DFT results

## ordered Na$_{0.5}$Li$_{0.5}$GaTe$_{2}$ (#82)
LDA results
mean atomic volume: 31 Å³ per atom

## Rh$_{3}$Ti$_{5}$ (#123)
r2SCAN results
mean atomic volume: 15 Å³ per atom

## AlLa$_{2}$Rh$_{2}$Si (#99)
PET-OMat-S (machine-learned potential) results
mean atomic volume: 22 Å³ per atom

## Al$_{2}$Br$_{4}$HgPb (#12)
PBEsol results
mean atomic volume: 31 Å³ per atom

## CoPtSi$_{4}$ (#123)
r2SCAN results
mean atomic volume: 14 Å³ per atom

## CaGa$_{2}$Te$_{4}$ (#111)
PBEsol results
mean atomic volume: 36 Å³ per atom

## PdPt$_{3}$S$_{4}$ (#12)
HSE06 results
mean atomic volume: 17 Å³ per atom

## CGe$_{4}$Sn$_{3}$ (#6)
LDA results
mean atomic volume: 23 Å³ per atom

## calcium difluoride (#225)
PBEsol results
mean atomic volume: 13 Å³ per atom
measured: volume 13.58 Å³/atom (diffraction)

## IrO$_{3}$Sr (#74)
r2SCAN+D3(BJ)-ATM results
mean atomic volume: 12 Å³ per atom

## Nb3Ti2Mo (Amm2)
HSE06 results
mean atomic volume: 17 Å³ per atom

## Ag$_{3}$FrS$_{2}$ (#164)
PBEsol results
mean atomic volume: 31 Å³ per atom

## GeIr$_{3}$Pt$_{3}$Si$_{2}$ (#189)
r2SCAN results
mean atomic volume: 15 Å³ per atom

## C$_{2}$Mg$_{2}$Sc$_{3}$Sn$_{2}$Ti (#69)
HSE06 results
mean atomic volume: 17 Å³ per atom

## Cu$_{4}$S$_{3}$TeTi (#8)
PBEsol results
mean atomic volume: 18 Å³ per atom

## In$_{2}$N$_{3}$Sc (#164), (0001)-plane biaxial strain: -2.25%
SevenNet-0 (machine-learned potential) results
mean atomic volume: 12 Å³ per atom